According to MS-B86bl, MoRu5Si4 [P4/mmm] has a volume of 12.8 Å³/atom.

At the DFT (PBEsol) level, WCo7 [Fm-3m] shows a volume of 10.9 Å³/atom.

According to r2SCAN+D3(BJ), Ta4SeS11 [Pm] ((010) in-plane biaxial strain of -2%) has a volume of 18.2 Å³/atom.

At the DFT (PBEsol) level, CsHg2TlTe4 [I222] shows a volume of 39.1 Å³/atom.

At the DFT (r2SCAN) level, ScZrTaO6 [P42nm] (at 10 GPa) shows a volume of 11.7 Å³/atom.

At the DFT (r2SCAN) level, La2Pd3PtAgGa3 [Cm] ((001) in-plane biaxial strain of -1%) (remark: doubtful: it relaxed to a cell whose proportions differ from the given one's by over 8%) shows a volume of 19.8 Å³/atom.

According to DFT (PBEsol), BaAgPO4 [P-42c] has a volume of 19.2 Å³/atom.

At the DFT (r2SCAN) level, InNi4 [Immm] shows a volume of 12.4 Å³/atom.

At the DFT (LDA) level, U2Cu2In [P4/mbm] (remark: not the ground state) shows a volume of 18.7 Å³/atom.

According to hybrid DFT (HSE06), HfPd2In [P4/mmm] has a volume of 18.2 Å³/atom.

At the hybrid DFT (HSE06) level, Sn2GeSi5 [Imm2] shows a volume of 23.8 Å³/atom.

According to rVV10, AuAlSnSe4 [I-4] has a volume of 27.1 Å³/atom.

At the vdW-DF-cx level, AuAlSe2 [R3m] shows a volume of 25.7 Å³/atom.

When C8H8ClNO6 (P-1) at ambient pressure is measured, the volume is 10.37 Å³/atom (223 K, diffraction). At the PET-MAD-S 1.6+D3(BJ) (machine-learned potential) level, C8H8ClNO6 [P-1] (at 4 GPa) shows a volume of 8.4 Å³/atom.

At the DFT (r2SCAN) level, Rb3CoH6 [Fm-3m] (+1.2% biaxial strain in the (111) plane) shows a volume of 15.6 Å³/atom.

At the DFT (r2SCAN) level, Rb2TlScCl6 [P4/mmm] shows a volume of 33.2 Å³/atom.